Calculated properties

| compound | space group | case | functional | remark | calculated band gap Eg [eV] | expt. |
|---|---|---|---|---|---|---|
| AlSb | F-43m | (110) surface, 6.6 Å film | PW91 | doubtful: the gap is so narrow that the bands may be crossed or inverted | 0.03 | bulk AlSb (F-43m): band gap 1.62 eV (300 K) |
| geikielite (MgTiO3) | R-3 | - | HSEsol | - | 5.13 | band gap 3.7 eV (geikielite) |
| WMo2S6 | Cm | sheet, 1 layer | optB86b-vdW | - | 1.73 | - |
| W₂MoSiGe₅ | C2 | - | r2SCAN+D3(BJ)-ATM | - | 0.00 | - |
| HfZrS4 | Pc | - | DFT (LDA) | - | 0.85 | - |
| LiCu₃ | I4/mmm | - | DFT-PBE | - | 0.00 | - |
| 4H-germanium(0001) surface | - | 6.7 Å thick hydrogen-passivated film | DFT-PBE | - | 0.60 | - |
| huebnerite manganese tungstate(001) surface | - | 10.0-Å-thick slab | PBE+U | - | 1.93 | - |
| Si₈GeCSn₆ | Amm2 | - | SCAN | - | 0.00 | - |
| Zn₅SSe₂Te₂(112̄0) surface | R3m | 4.1-Å-thick slab | DFT-PBE | - | 2.44 | - |
| In5P3As2 | R3m | (11-20) surface, 8.4 Å film | DFT-PBEsol | - | 1.09 | In5P3As2 (alloy, F-43m): band gap 0.93 eV (film, 4 K, photoluminescence) |
| Si3GeO8 | C2/m | - | TPSS | - | 3.65 | - |